A (100) slab of NbMo5 (thickness ≈ 8 Å, indexed as {111} in the underlying cubic cell, W substituted for the outermost Mo) was studied in r²SCAN+SOC, where its N(E) within ~0.2 eV of E_F equals 0.726 states/eV per atom.

Within PBE, the (100) face of Sc2Ni2Sn (space group P4/mbm) (t_film = 3.6 Å) is found to have an average distance from each atom to its closest neighbor of 2.520 angstrom, a film thickness measured between the outermost atomic centers of 2.179 angstrom and a shortest interatomic distance of 2.493 angstrom.

ilmenite-type LiNbO3 was studied in PBE, where its mean atomic volume equals 11 A^3/atom. Measurements on it find a volume of 11.26 Å³/atom (diffraction).

Within LDA, an ultrathin sheet of As2Se3 is found to have a conduction band minimum below the vacuum level of 4.6 eV.

Within PBEsol, the (100) face of ordered Zr0.5Ti0.5Si (space group Pmn21) (t_film = 5.6 Å) is found to have an electron work function of 4.0 eV.

A Nb-on-Ti substitution (Nb_{Ti}) in TiCoPt2Al2 (space group Amm2) (substitution level 1/6) was studied in PBE, where its energy of substitution equals 1.0 eV.

Within PBE+D4, the (110) face of zinc-blende AlAs (space group F-43m) (t_film = 22.3 Å) is found to have an ionization potential (IP) of 5.4 eV. Measurements on AlAs (F-43m) find an ionisation energy of 6 eV.

Within PBE+D3(BJ), a Mn-on-Li substitution (Mn_{Li}) in LiOH (space group P4/nmm) ((001)-oriented, in-plane biaxial strain of -1%, 1 of 8 sites doped) is found to have an energy of substitution of 4.2 eV.

TaNbRe2Si8 (space group P-1) was studied in PET-OMAD-S (machine-learned potential), where its mean atomic volume equals 14 A^3/atom.

TiSn3O8 (space group R-3) was studied in PBEsol+U (remark: doubtful: it includes the strain energy of another functional's geometry), where its enthalpy of mixing ΔH_mix from the Pa-3 end members SnO2 and TiO2 equals 5.067 meV atom⁻¹.

An ultrathin sheet of ordered In0.5Ga0.5Se (space group R3m) (2-layer) was studied in BLYP+D3(BJ), where its cleavage energy E_cl equals 0.6 J/m^2.

Within PET-MAD-S 1.6 (machine-learned potential), a neutral Ta vacancy in TaNb2N3 (space group P-6m2) (24-atom cell, from the pure elements) is found to have a ΔE_f of 3.2 eV.